Simulation summary

ZrSnSi2O8 in I-4 / hybrid DFT (HSE06) / calculated band gap: 4.82 eV
tetragonal SrRuO3 in I4/mcm, at 1.5 GPa / LDA+SOC / calculated band gap: 0.00 eV; vs observed: SrRuO3 (Pnma) at ambient pressure: band gap = 0 eV (a metal, no gap)
MnS6F2 in C2/m, -3.6% biaxial strain in the (010) plane / M11 (remark: doubtful: the k-points may have missed a band edge, or a crossing of bands) / calculated band gap: 6.97 eV
InGa5Al2As8 in C2, at 4.5 GPa / GLLB-SC / calculated band gap: 1.62 eV
Ca3Au2Cd2Sb4 in P-3m1 / hybrid DFT (HSE06) / calculated band gap: 0.00 eV
orthorhombic Cr2B / hybrid DFT (HSE06) / calculated band gap: 0.00 eV; vs observed: band gap = 0 eV (a metal, no gap)
Pb2Sn2MgS5 (lead tin magnesium sulfide) in R3m, at 4 GPa / hybrid DFT (HSE06) / calculated band gap: 0.00 eV
Fe3Al2Si4 (iron aluminum silicide) in Cmcm / HISS / calculated band gap: 0.00 eV
FePSe in Immm, on the lattice of TiPSe / DFT (PBEsol) / calculated band gap: 0.00 eV
MoPt2Al4 intermetallic in R-3m / hybrid DFT (HSE06) / calculated band gap: 0.00 eV
ordered PbS0.5Te0.5 in Fddd, I-4m2 order / DFT (PBEsol) (remark: doubtful: it relaxed to a cell whose proportions differ from the given one's by over 8%) / calculated band gap: 0.18 eV
GaBiS (gallium bismuth sulfide) in C2/m / HSE06+D3(BJ) / calculated band gap: 0.62 eV
Zn2Cd2SSe3 in P-42_1m / WC / calculated band gap: 0.75 eV
LaPd2GeSb in P4/nmm / hybrid DFT (HSE06) / calculated band gap: 0.00 eV
SrRhAg2F8 in I-4m2, at 8 GPa / hybrid DFT (HSE06) / calculated band gap: 0.00 eV
Co2P in I4/mmm / HSEsol / calculated band gap: 0.00 eV